(010) TaVO5 surface (No. 11), 9.3 Å thick film by PBE+U (remark: doubtful: it includes the strain energy of another functional's geometry) -> surface energy 0.7 J/m2
Ga4TeSe2S (No. 156) by PBE+D3(BJ) -> lattice constant a 3.824 Å, lattice constant c 15.86 Å
Hf2Zr2NbN5 (No. 160) by GGA-PBE -> lattice constant a 3.218 Å, lattice constant c 39.17 Å
hcp Ag (P63/mmc) by GGA-PBE -> volume 18 Å³/atom; vs experimental value: volume 17.81 Å³/atom (diffraction)
argutite (GeO2), (001) face, 11.6 Å thick film by GGA-PBEsol -> mean distance to the nearest neighbour 1.836 Å, distance between the film's outermost nuclei 10.45 Å, shortest distance between two atoms 1.797 Å
(010) PtGe2 surface (No. 58), 15.5 Å thick film by PBEsol+SOC -> calculated band gap 0.0 eV; vs experimental value: bulk PtGe2 (Pnnm): band gap 0 eV (metallic, no gap)
(11-20) h-ScN surface, 5.5 Å thick film by GGA-PBE -> calculated smallest direct gap 1.064 eV; vs experimental value: bulk ScN (rock-salt, Fm-3m): smallest direct gap 2.1 eV
Ce2BiO2 (I4/mmm) by GGA-PBEsol -> spin polarisation near the Fermi level 89.21 %, largest spin moment on one atom 0.536 μB
(110) rock-salt AgCl surface, 21.2 Å thick film by GGA-PBE -> ionization energy 5.4 eV; vs experimental value: AgCl (Fm-3m): ionisation energy 7.55 eV (UPS)
RhSn (P213), (001) surface, 10.2 Å film by GGA-PBEsol (remark: doubtful: it includes the strain energy of another functional's geometry) -> surface energy 1.2 J/m2
Ni2AgIn (P-6m2) by GGA-PBEsol -> volume 16 Å³/atom
In2GaAs2Sb (No. 44) by r²SCAN -> volume 29 Å³/atom
rock-salt ScC, neutral H interstitial defect, simulation box of 54 atoms by r²SCAN -> largest shift of a host atom 0.068 Å
WRuSi (No. 157), neutral W vacancy, pure-element reservoirs, 27-atom supercell by MACE-MPA-0 (machine-learned potential) -> formation energy 1.0 eV
Ta2TiC3 (No. 12) by PET-OMat-S (machine-learned potential) -> volume 11 Å³/atom
(100) CoNiSi2 surface (No. 4), 13.2 Å thick film by GGA-PBEsol -> density of states within about 0.2 eV of the Fermi level 0.346 states/eV per atom